First-principles data

Crystal & Symmetry & System & Functional & Remark & Highest zone-center phonon frequency [cm-1] & lab value \\
\hline
ordered Ga$_{0.75}$Al$_{0.25}$N & No. 215 & (001) plane strained biaxially by -0.8% & PET-MAD-S 1.6+D3(BJ) (machine-learned potential) & without LO-TO splitting & 723 & - \\
ZrHfO4 & I-4m2 & - & MACE-MPA-0+D3(BJ) (machine-learned potential) & without LO-TO splitting & 569 & - \\
tantalum phosphide Ta$_{5}$P$_{6}$ & No. 193 & - & SevenNet-0 (machine-learned potential) & without LO-TO splitting & 352 & - \\
rock-salt HgS & No. 225 & - & DFT (LDA) & without LO-TO splitting & 155 & HgS (cinnabar, P3121): highest zone-centre phonon 347.6 cm⁻¹ (powder, Raman spectroscopy) \\
C$_{7}$Sn & No. 156 & - & DFT-PBEsol & without LO-TO splitting & 1209 & - \\
WMoCo$_{5}$Ir intermetallic & No. 38 & - & PET-OMat-S (machine-learned potential) & without LO-TO splitting & 277 & - \\
lead cadmium fluoride PbCdF$_{4}$ & No. 123 & - & DFT-PBE & without LO-TO splitting & 352 & - \\
Al$_{2}$NP & No. 187 & - & MACE-MPA-0+D3(BJ) (machine-learned potential) & doubtful: it relaxed to a cell whose proportions differ from the given one's by over 8%; without LO-TO splitting & 734 & - \\
ordered AlP$_{0.5}$As$_{0.5}$ & No. 156 & - & DFT-PBE & without LO-TO splitting & 404 & - \\
zinc-blende CdTe & - & - & DFT-PBE & without LO-TO splitting & 132 & highest zone-centre phonon 141 cm⁻¹ (Raman scattering) \\
Pb$_{3}$C$_{2}$Ge & No. 156 & - & PET-OMat-S (machine-learned potential) & without LO-TO splitting & 509 & - \\
GeSSe & P3m1 & - & DFT (LDA) & without LO-TO splitting & 354 & - \\
strontium manganese iron oxide Sr$_{2}$MnFeO$_{6}$ & No. 225 & - & PET-OMat-S (machine-learned potential) & without LO-TO splitting & 614 & - \\
CdO & P42/mnm & - & PBE+D3(BJ) & without LO-TO splitting & 478 & CdO (rocksalt, Fm-3m): highest zone-centre phonon 262 cm⁻¹ (infrared measurements) \\
BiSbSe$_{3}$ & No. 160 & - & DFT (LDA) & without LO-TO splitting & 199 & - \\
Sn & No. 194 & - & PET-OMat-S (machine-learned potential) & without LO-TO splitting & 179 & Sn (β-Sn, I41/amd): highest zone-centre phonon 132.5 cm⁻¹ (Γ5 mode, neutron scattering) \\
HfTaNb2N4 & R-3m & - & MACE-MPA-0 (machine-learned potential) & without LO-TO splitting & 504 & - \\
InCa$_{2}$SbO$_{6}$ & No. 123 & - & DFT-PBEsol & without LO-TO splitting & 790 & - \\
ordered Hf$_{0.5}$Zr$_{0.5}$N & No. 123 & - & vdW-DF & without LO-TO splitting & 479 & - \\
magnesium tin oxide MgSn$_{3}$O$_{4}$ & No. 8 & - & DFT-PBE & without LO-TO splitting & 575 & - \\
cadmium manganese titanium oxide CdMnTi$_{2}$O$_{6}$ & No. 146 & - & MACE-MPA-0 (machine-learned potential) & without LO-TO splitting & 673 & - \\
gallium aluminum arsenide Ga$_{2}$AlAs$_{3}$ & No. 156 & (0001) plane strained biaxially by +0.8% & PET-OMAD-S+D3(BJ) (machine-learned potential) & without LO-TO splitting & 367 & - \\
Al$_{3}$N$_{2}$P & No. 44 & - & SevenNet-0 (machine-learned potential) & without LO-TO splitting & 577 & - \\
TlNaSb$_{2}$Se$_{4}$ & No. 12 & +2% [001] uniaxial strain, lateral dimensions fixed & SevenNet-0 (machine-learned potential) & without LO-TO splitting & 166 & - \\
LuTlSe2 & R-3m & on the lattice of ScTlSe2 & PET-OMat-S (machine-learned potential) & without LO-TO splitting & 172 & - \\
B2 RuSi & - & (001) plane strained biaxially by +2% & DFT-PBE & without LO-TO splitting & 201 & - \\
ordered Ca$_{0.5}$Sr$_{0.5}$TiO$_{3}$ & No. 38 & - & SevenNet-l3i5 (machine-learned potential) & without LO-TO splitting & 747 & - \\
wurtzite MgO & No. 186 & -1.6% strain applied along the [1-100] axis & rigid-ion Morse (force field) & without LO-TO splitting & 615 & unstrained MgO (rocksalt, Fm-3m): highest zone-centre phonon 401 cm⁻¹ (powder, IR absorption) \\
Pd$_{2}$In$_{2}$Bi intermetallic & No. 156 & - & PET-OMat-S (machine-learned potential) & without LO-TO splitting & 176 & - \\
tantalum sulfide TaS$_{2}$ & - & freestanding sheet & DFT (LDA) & without LO-TO splitting & 381 & - \\
R-phase FeBiO$_{3}$ & - & P = 7.5 GPa & DFT (r2SCAN) & without LO-TO splitting & 666 & FeBiO3 (rhombohedral R3c) at ambient pressure: highest zone-centre phonon 525 cm⁻¹ (bulk sample, E mode, Raman spectroscopy) \\
ScLuSi$_{2}$O$_{7}$ & No. 5 & - & SevenNet-0+D3(BJ) (machine-learned potential) & without LO-TO splitting & 1081 & - \\